Calculated properties

trigonal Te | CHGNet 0.3.0 (machine-learned potential) (remark: doubtful: it relaxed to a cell whose proportions differ from the given one's by over 8%) | volume: 38.3 Å³/atom; vs experiment: volume = 33.94 Å³/atom (diffraction)
Zr₄C₃N (R3̄m) | PBEsol | lattice constant a: 3.286 Å | lattice constant c: 32.12 Å